Calculated properties

Calculations on Cu₂BaGeS₄ (space group P3₁21, no. 152) with TASK yield a calculated band gap Eg of 1.85 eV. Experimentally, Cu2BaGeS4 (P3121) has a band gap of 2.49 eV (UV-vis diffuse reflectance).
With optB86b-vdW, we obtain for Sc₃O₄Br (space group P4/mmm, no. 123) a formation energy per atom of -3.32 eV atom⁻¹.
Calculations on La₃P₂S (space group Immm, no. 71) with MACE-MPA-0 (machine-learned potential) yield a K0 of 75 GPa.
With DFT-PBEsol, we obtain for AgBa₄NaC₂O₁₀ (space group I-42m, no. 121) (at 12 GPa) a mean atomic volume of 13.0 Å³/atom.
With LAK, we obtain for SiGe (space group P3m1) a calculated band gap Eg of 1.06 eV. Measurements on Si0.5Ge0.5 (alloy, amorphous) find an optical gap of 1.43 eV (film, hydrogenated a-Si,Ge:H, about 50 at.% Ge, magnetron sputtered, Tauc plot).
With AM05, we obtain for RbC (space group P-62m, no. 189) a calculated band gap Eg of 3.37 eV.
Calculations on IrSb₃ (iridium triantimonide) (space group Im-3, no. 204) with hybrid DFT (HSE06) yield a calculated direct band gap of 0.693 eV.
Calculations on Zn₂Cd₂S₃Se (space group Amm2, no. 38) with DFT-PBEsol yield a me* of 0.12 mₑ.